We ran DFT (PBEsol) on YScIn<sub>2</sub>N<sub>4</sub> (P4mm) (+2% (001) biaxial strain) (remark: without LO-TO splitting) and found that its highest phonon wavenumber at q = 0 (without LO–TO splitting) is 629 cm^-1.

When 8H-SiC (uniaxial strain ∥ [1-100]: +1.5%) is calculated with r2SCAN+D3(BJ)-ATM (remark: without LO-TO splitting), the highest phonon wavenumber at q = 0 (without LO–TO splitting) is 967 cm^-1. Experimentally, unstrained SiC (3C (zinc blende), F-43m) has a highest zone-centre phonon of 797.5 cm⁻¹ (292 K, FTIR reflectance).

When inverse Heusler Mn2FeAl (F-43m) (on the lattice of Mn2FeGa) is calculated with MACE-MPA-0 (machine-learned potential) (remark: without LO-TO splitting), the highest phonon wavenumber at q = 0 (without LO–TO splitting) is 293 cm^-1.

When MgMoN2 (P63/mmc) (+2.4% biaxial strain in the (11-20) plane, other dimensions held) is calculated with PET-OMat-S (machine-learned potential) (remark: without LO-TO splitting), the highest phonon wavenumber at q = 0 (without LO–TO splitting) is 708 cm^-1.

We ran DFT (PBEsol) on SrRu<sub>2</sub>GeAs (I4mm) (remark: without LO-TO splitting) and found that its highest phonon wavenumber at q = 0 (without LO–TO splitting) is 281 cm^-1.

We ran DFT (PBEsol) on Zn2SiO4 (I-42d) (at 3 GPa) (remark: without LO-TO splitting) and found that its highest phonon wavenumber at q = 0 (without LO–TO splitting) is 922 cm^-1.

When In<sub>2</sub>NSb (P3m1) is calculated with PET-OMat-S (machine-learned potential) (remark: without LO-TO splitting), the highest phonon wavenumber at q = 0 (without LO–TO splitting) is 559 cm^-1.

We ran MEAM (force field) on L12 VPd<sub>3</sub> (+2.4% (111) biaxial strain, out-of-plane dimension fixed) (remark: not the ground state; without LO-TO splitting) and found that its highest phonon wavenumber at q = 0 (without LO–TO splitting) is 234 cm^-1.

We ran hybrid DFT (HSE06) on Y<sub>2</sub>BiTe (R-3m) (remark: without LO-TO splitting) and found that its highest phonon wavenumber at q = 0 (without LO–TO splitting) is 163 cm^-1.

When LaMgAg (I4/mmm) is calculated with PET-MAD-S 1.6 (machine-learned potential) (remark: doubtful: it relaxed to a cell whose proportions differ from the given one's by over 8%; without LO-TO splitting), the highest phonon wavenumber at q = 0 (without LO–TO splitting) is 255 cm^-1.

We ran SevenNet-0+D3(BJ) (machine-learned potential) on Sr<sub>2</sub>ScSbO<sub>6</sub> (R-3) (remark: without LO-TO splitting) and found that its highest phonon wavenumber at q = 0 (without LO–TO splitting) is 754 cm^-1.

We ran PET-OMAD-S (machine-learned potential) on ordered Ga<sub>0.8</sub>Al<sub>0.2</sub>N (I-4) (remark: without LO-TO splitting) and found that its highest phonon wavenumber at q = 0 (without LO–TO splitting) is 687 cm^-1.

When KSrP (F-43m) is calculated with DFT (PBEsol) (remark: without LO-TO splitting), the highest phonon wavenumber at q = 0 (without LO–TO splitting) is 193 cm^-1.

We ran DFT (r2SCAN) on Co<sub>2</sub>Al<sub>2</sub>GaSi (Imma) (remark: without LO-TO splitting) and found that its highest phonon wavenumber at q = 0 (without LO–TO splitting) is 398 cm^-1.

When AgScTe<sub>2</sub> (P-4m2) is calculated with DFT (r2SCAN) (remark: without LO-TO splitting), the highest phonon wavenumber at q = 0 (without LO–TO splitting) is 235 cm^-1.

We ran MACE-MPA-0 (machine-learned potential) on MgSc2O (R-3m) (remark: without LO-TO splitting) and found that its highest phonon wavenumber at q = 0 (without LO–TO splitting) is 355 cm^-1.